Simulation summary

WC [Fm-3m]; PET-MAD-S 1.6 (machine-learned potential); bulk modulus B_0 337 GPa [measured: WC (P-6m2): bulk modulus = 384 GPa (multi-anvil XRD equation of state)]
KLaTi2O6 [Fm-3m]; DFT-PBE; bulk modulus B_0 176 GPa